Al1 B5 N6 [#38] / PBE+D3(BJ) (remark: doubtful) / direction-averaged hole mass m$_{h}$ (harmonic mean) 1.128 m_0
ordered Sn$_{0.25}$Ge$_{0.75}$Se, 2D sheet, biaxially strained in plane by -1.6% / rSCAN (remark: doubtful: it relaxed to a cell whose proportions differ from the given one's by over 8%) / E$_{vac}$ − E$_{VBM}$ 4.7 eV
indium monosulfide, 2D sheet / PBEsol / average distance from each atom to its closest neighbor 2.517 Å / thickness excluding van der Waals radii 5.158 Å / length of lattice vector a 3.842 Å / S-site bond length averaged over the 3 nearest neighbours 2.517 Å
Ca1 Li1 Ni1 P2 [#119] / BLYP / mean atomic volume 16 Å³/atom
MgCdScGa3O8 [R3m] / MACE-MPA-0 (machine-learned potential) / single-crystal elastic constant C44 50.24 GPa / ν$_{H}$ 0.328 / longitudinal sound speed in the polycrystalline material 6.623 km/s / speed of sound (shear waves, polycrystal) 3.353 km/s / Debye temperature Θ$_{D}$ from the average sound velocity 492.3 K
Al1 As1 In1 P1 [#25], biaxial ε$_{∥}$ = -4.5%, (001) plane / PBEsol / elastic strain energy 32.24 meV atom⁻¹ / mean in-plane stress σ$_{∥}$ (positive = tensile) -5.024 GPa
Cd1 Mg6 Sn1 [#123] / PBE / density 3.489 g/cm^3 / average distance from each atom to its closest neighbor 3.143 Å / length of lattice vector a 4.446 Å / cell parameter along the c axis 9.079 Å / Cd-site bond length averaged over the 12 nearest neighbours 3.157 Å
BST50 [#107] / PBEsol / calculated min. direct gap 1.795 eV; vs experiment: BaSrTi2O6 (alloy, Pm-3m): smallest direct gap 3.96 eV (film, optical transmittance)
C2 K2 Pt1 [#164], ε$_{biax}$ = +2% in the (0001) plane, all other strains zero / PBEsol (remark: doubtful: the differences between the cells may be largely numerical noise or rounding) / direction-averaged hole mass m$_{h}$ (harmonic mean) 0.451 m_0
Ga1 Ni6 Sn1 [#187], biaxial ε$_{∥}$ = +3.6%, (0001) plane / PBE / calculated electronic band gap 0.0 eV
Al1 Ga1 S1 Se1 [#156], biaxial ε$_{∥}$ = +2.4%, (0001) plane / PBE+D3(BJ) (remark: doubtful) / average ε$_{∞}$ 6.730 / mean long-wavelength refractive index 2.594
NiCoB2 [Pmn21] / PBEsol (remark: doubtful: it includes the strain energy of another functional's geometry) / heat of formation -0.4 eV per atom